DFT results

crystal; space group; system; theory; remark; result; observed
K2SrCd2O4; C2/m; (010) surface, 5.6 Å film; HISS; -; ionisation energy 5.1 eV; -
CuSiO3; Pmma; V substituting for Cu, 12.5% V; rVV10; not the ground state; calculated HOMO-LUMO gap 0.000 eV; -
ordered InSb2Te0.5Se3.5; Pm, #6; -; rev-vdW-DF2; -; "ρ_calc 6.107 g cm⁻³; ⟨dNN⟩ 2.875 Å; lattice parameter a 7.154 Å; b 4.144 Å; unit cell dimension c 13.05 Å; conventional-cell β 101.0 degrees"; -
AlRu3Sc2; Cmmm, #65; (010) surface plane, 6.6 Å film; r²SCAN+SOC; doubtful; electronic density of states near the Fermi level (within about 0.2 eV) 1.037 states/eV per atom; -
SrNiGe3; I4mm; (100) surface, 6.5 Å film; rev-vdW-DF2; doubtful; electronic density of states near the Fermi level (within about 0.2 eV) 0.514 states/eV per atom; -
ordered Hg0.25Zn0.75Se0.75Te0.25; P3m1, #156; O_{i}[0] defect, 32-atom cell; DFT (r2SCAN); -; maximum host-atom displacement Δr_max 0.285 Å; -
Ga2Zn3Ge3N8; P-4, #81; As_{N} defect (next to 1 Ga, 2 Ge and 1 Zn), 1 in 16; DFT (r2SCAN); -; substitutional energy 2.9 eV; -
RhCoCuAl3; Amm2; -; hybrid DFT (HSE06); -; calculated band gap Eg 0.0 eV; -
antifluorite lithium sulfide; -; -; SevenNet-0 (machine-learned potential); -; volume 16 Å3/atom; volume 15.62 Å³/atom (diffraction)
ZnAg2Br4; P-42m, #111; -; DFT (r2SCAN); -; θD from elastic constants 100.9 K; -
ordered TiW0.5Mo0.5S4; Pmm2, #25; V_{S}[0] defect (next to 2 Ti and 1 W), 24-atom cell; HSE06+D3(BJ); -; electronic density of states near the Fermi level (within about 0.4 eV) 0.259 states/eV per atom; -
europium(II) iodide (EuI2); Pnma, #62; -; DFT (PBEsol); -; volume 39 Å3/atom; volume 41.82 Å³/atom (293 K, diffraction)
NbTi4Ge3; I4/mcm, #140; (101) surface plane, 6.8 Å film; DFT (r2SCAN); -; surface formation energy 1.9 J/m^2; -
Sc8Te3S5Se2; P1; -; DFT (r2SCAN); -; ΔHf -1.9 eV atom⁻¹; -
NiPt2Si4; R-3m, #166; -; DFT (r2SCAN); -; electronic density of states near the Fermi level (within about 0.4 eV) 0.329 states/eV per atom; -
Sr2Y2Au2SeS5; Pm; -; hybrid DFT (HSE06); -; calculated band gap Eg 1.3 eV; -
pentaniobium trisilicide (Nb5Si3); Fmmm, #69; substitutional vanadium impurity at the silicon site (10-fold site), 1 in 12; hybrid DFT (HSE06); -; electronic density of states near the Fermi level (within about 0.4 eV) 0.346 states/eV per atom; -
Pd5MnAs; P4/mmm, #123; V_{Pd}[0] defect (11-fold site), 28-atom cell; DFT (PBEsol); -; "electronic density of states near the Fermi level (within about 0.4 eV) 0.359 states/eV per atom; degree of spin polarisation around EF 31.53 %; total spin magnetic moment of the cell 17.72 μ_B; maximum site-projected spin moment 4.049 μ_B"; -
MgCa5Te5S; Cm, #8; -; PBE0; -; calculated band gap Eg 3.1 eV; -
Rh2FeGe; I4/mmm, #139; (100) surface plane, 4.0 Å film; DFT (PBEsol); -; calculated band gap Eg 0.0 eV; -
EuGa2Al2; I4/mmm; -; DFT (r2SCAN); -; volume 20 Å3/atom; -
Pd3Au2In2; R-3m; neutral Pd vacancy (14-fold site), 28-atom cell; r²SCAN+SOC; -; electronic density of states near the Fermi level (within about 0.4 eV) 0.339 states/eV per atom; -
Fe4CoPt2Ni; P4mm; -; hybrid DFT (HSE06); -; magnetic moment 2.1 μ_B/atom; -
Cu3O2F2; P2_1/c, #14; (010) surface plane, 6.0 Å film; hybrid DFT (HSE06); doubtful: two programs disagree under PBEsol; maximum site-projected spin moment 0.764 μ_B; -
Rh4MnHf5; P4/mmm, #123; (101) surface plane, 9.4 Å film; r²SCAN+rVV10; doubtful; electronic density of states near the Fermi level (within about 0.2 eV) 0.848 states/eV per atom; -
InCo2MnN; P2/m, #10; -; DFT (PBEsol); not the ground state; "electronic density of states near the Fermi level (within about 0.4 eV) 1.001 states/eV per atom; degree of spin polarisation around EF -23.14 %; maximum site-projected spin moment 2.001 μ_B"; -
D019 Ir3W; -; Sc_{Ir} defect, 1 in 18; hybrid DFT (HSE06); -; electronic density of states near the Fermi level (within about 0.4 eV) 0.452 states/eV per atom; -
Nb4TiC4; I4/m, #87; (001) surface plane, 4.4 Å film; DFT (PBEsol); -; surface formation energy 2.1 J/m^2; -
TaSnTiS6; Cm, #8; -; BEEF-vdW; -; electronic density of states near the Fermi level (within about 0.2 eV) 0.310 states/eV per atom; -
Pt3FeY2Si4; C222, #21; In_{Si} defect (site 1 of 3), 1 in 12; HSE12s; doubtful: the average over energy may be far from the value at the Fermi level itself, and can even change the other way; electronic density of states near the Fermi level (within about 0.4 eV) 0.301 states/eV per atom; -
GaZn3Cu; Cmcm, #63; -; PET-MAD-S 1.6 (machine-learned potential); -; ΔHf 0.0 eV atom⁻¹; -
ordered PbSe0.4Te0.6; I4/mmm, #139; (100) surface plane, 8.9 Å film; HSE12; doubtful: it includes the strain energy of another functional's geometry; surface formation energy 0.2 J/m^2; -